{"formula": "ferruccite (NaBF4)", "sg": "Cmcm", "case": "+1.2% uniaxial strain along [001]", "xc": "LDA", "mean atomic volume [Å³ per atom]": 11.1, "observed": "unstrained NaBF4 (Cmcm): volume 12.11 Å³/atom (diffraction)"}
{"formula": "Sn7S6Se", "sg": "R-3, rhombohedral", "xc": "PET-MAD-S 1.6 (machine-learned potential)", "mean atomic volume [Å³ per atom]": 25.3}